First-principles data

When rutile titania [P4₂/mnm, No. 136] (under biaxial strain of -1.5% in the (100) plane) is calculated with rigid-ion Morse (force field), the average volume per atom is 10.3 Å³/atom. When unstrained TiO2 (P42/mnm) is measured, the volume is 10.41 Å³/atom (diffraction).
We ran PBE on double perovskite Pb₂ScSbO₆ and found that its average volume per atom is 13.7 Å³/atom.
We ran r²SCAN on Cu₂SrSb₂ [P4/nmm, No. 129] (under biaxial strain of -0.5% in the (001) plane) and found that its average volume per atom is 22.3 Å³/atom.
When Cd₂SSe [P4̄m2, No. 115] (uniaxial strain ∥ [100]: -2%) is calculated with PET-OMat-S (machine-learned potential), the average volume per atom is 27.8 Å³/atom.
When MoNb [Pm3̄m, No. 221] is calculated with PBEsol, the average volume per atom is 16.4 Å³/atom.
We ran PBE on ZnMg₃O₄ [P2/m, No. 10] and found that its average volume per atom is 9.8 Å³/atom.
When Bi₃SbSe₃Te₃ [Cm, No. 8] is calculated with r²SCAN, the average volume per atom is 32.8 Å³/atom.
When Ta2Nb2Mo2C3 [C2/m] (-3% biaxial strain in the (001) plane) is calculated with PBEsol, the average volume per atom is 12.6 Å³/atom.
When InSc₃N₄ [Pm3̄m, No. 221] (under 20 GPa) is calculated with LDA, the average volume per atom is 10.4 Å³/atom.
When InN (indium(III) nitride) [P6̄m2, No. 187] is calculated with GFN1-xTB (tight binding), the average volume per atom is 15.2 Å³/atom. When InN (P63mc) is measured, the volume is 15.39 Å³/atom (diffraction).
We ran r²SCAN on OsTiP [P6̄2m, No. 189] (under biaxial strain of -1% in the (101̄0) plane) and found that its average volume per atom is 13.7 Å³/atom.
We ran SevenNet-l3i5 (machine-learned potential) on brownmillerite-type In₂Sr₂O₅ (uniaxial strain ∥ [001]: -1%) and found that its average volume per atom is 16.1 Å³/atom. As measured, unstrained In2Sr2O5 (Ima2) has a volume of 15.46 Å³/atom (diffraction).